Simulation summary

| formula | space group | system | lab value | theory | remark | result |
|---|---|---|---|---|---|---|
| manganese tetraboride | Immm | - | - | PBEsol+DMFT | - | max. long-lived d moment (PM state) 0.454 μB; max. d-shell μ_inst 1.800 μB; m*/m_band 1.981 |
| CoB2O4 | C2/c | spins parallel | - | N12 | - | net magnetization 0.4 Bohr magnetons per atom |
| zirconium tin carbide MAX phase | - | - | - | r²SCAN | - | mean atomic volume 18 Å³/atom |
| Pt3Pd3V2 | Fmmm | - | - | r²SCAN+rVV10 | - | density of states N(E) averaged over approximately E_F ± 0.2 eV 0.900 states/eV per atom; DOS spin polarization near E_F 67.33 %; largest single-site spin moment (m_max) 1.681 μB |
| LiNbO3-type lithium tantalate | - | - | - | HSE06 | - | electron band mass 0.95 m_0 |
| Gd2BaSe3 | C2/m | - | - | r²SCAN | - | mean atomic volume 28 Å³/atom |
| Ga3Al2P4Sb | R3m | -2.25% biaxial strain in the (11-20) plane, other dimensions held | - | SevenNet-0 (machine-learned potential) | - | strain energy per atom 11.70 meV atom⁻¹; average in-plane stress (tensile positive) -3.940 GPa |
| MgNaAsI6 | P312 | - | - | PBEsol | - | incompressibility 16 GPa |
| CdPt2Sc | P4/mmm | - | - | PET-MAD-S 1.6 (machine-learned potential) | without LO-TO splitting | ω_max(Γ) 214 cm^-1 |
| InAlCu2O4 | R-3m | on the lattice of Cu2InGaO4 | - | CAM-B3LYP | - | computed energy gap 5.1 eV |
| Ga5Ni2Pt2Ru | P4mm | - | - | TM | doubtful: it includes the strain energy of another functional's geometry | ΔH_f -0.5 eV/atom |
| TaLiS3 | Pnma | +1% biaxial strain in the (010) plane | - | PBEsol | - | electron band mass 0.56 m_0 |
| IrTi2Si2 | P4/mbm | - | - | LDA | - | mean atomic volume 14 Å³/atom |
| MnPdN2 | I-42d | -1.2% uniaxial strain along [100] | - | WC | - | density of states N(E) averaged over approximately E_F ± 0.2 eV 0.762 states/eV per atom |
| tin disulfide | R-3m | on the lattice of SnSe2 | unstrained SnS2 (2H polytype, hexagonal layered, P-3m1): band gap = 2.25 eV (single crystal, 300 K, FTIR optical absorption) | TM | - | computed energy gap 1.3 eV |
| Ag5Se2Cl | C2/m | +2.4% biaxial strain in the (001) plane | - | r²SCAN | - | electron band mass 0.23 m_0 |
| Cd5Hg2Te7 | R3m | +3% biaxial strain in the (0001) plane | - | r²SCAN | - | mean atomic volume 37 Å³/atom |
| Ba2CdSeO6 | Fm-3m | - | - | PBEsol | - | calculated density 6.896 g/cm3; average nearest-neighbor distance 2.084 Å; unit-cell edge length a 8.150 Å; average nearest-neighbor distance at the 6-coordinate Cd site 2.244 Å |
| alpha-cristobalite SiO2 | P41212 | +3% shear strain between [001] and [110] | - | CHGNet 0.3.0 (machine-learned potential) | - | strain energy per atom 2.599 meV atom⁻¹; shear stress 1.793 GPa |
| Ga2Ti6P | P-62m | - | - | WC | doubtful: it includes the strain energy of another functional's geometry | ΔH_f -0.7 eV/atom |
| Zr3Co4Ge4 | Immm | - | - | PBEsol | - | mean atomic volume 14 Å³/atom |
| Sc2InSbO6 | R3 | - | - | SevenNet-0 (machine-learned potential) | without LO-TO splitting | ω_max(Γ) 628 cm^-1 |
| Cd2MgCaBa2N2As2 | Cm | - | - | PET-MAD-S 1.6 (machine-learned potential) | - | lowest Γ-point phonon frequency excluding acoustic modes (imaginary reported as negative) 49.47 cm^-1 |
| Bi4Zn5Sr | P-3m1 | - | - | PBEsol | - | density of states N(E) averaged over approximately E_F ± 0.2 eV 0.255 states/eV per atom |
| Pt2Co3Si5 | C2/m | - | - | r²SCAN | - | density of states N(E) averaged over approximately E_F ± 0.2 eV 0.394 states/eV per atom |
| Pd7V | I4/mmm | +1% biaxial strain in the (110) plane | - | PBEsol | doubtful: the average over energy may be far from the value at the Fermi level itself, and can even change the other way | density of states N(E) averaged over approximately E_F ± 0.2 eV 1.056 states/eV per atom |
| GaNb4C2As | P-6m2 | - | - | PBEsol | - | mean atomic volume 14 Å³/atom |
| Fr9Bi2Sb | Immm | -2.25% biaxial strain in the (010) plane, other dimensions held | - | HSE06 | - | average nearest-neighbor distance 4.049 Å; smallest first-neighbour distance of francium 4.021 Å; largest Fr–ligand distance in the first coordination shell 4.923 Å |
| Si2GeO6 | C2 | - | - | HSEsol | - | computed energy gap 6.6 eV |
| AlW4GeC2 | P-6m2 | - | - | PBEsol | - | incompressibility 228 GPa |
| Bi3La4Te | P2/c | -1% biaxial strain in the (100) plane | - | r²SCAN | - | largest Bi–ligand distance in the first coordination shell 3.306 Å; strain perpendicular to the (100) plane 1.020 % |
| MnP-type molybdenum monoarsenide | - | +4.5% shear strain between [001] and [010] | - | SevenNet-l3i5 (machine-learned potential) | - | strain energy per atom 4.219 meV atom⁻¹; shear stress 1.827 GPa |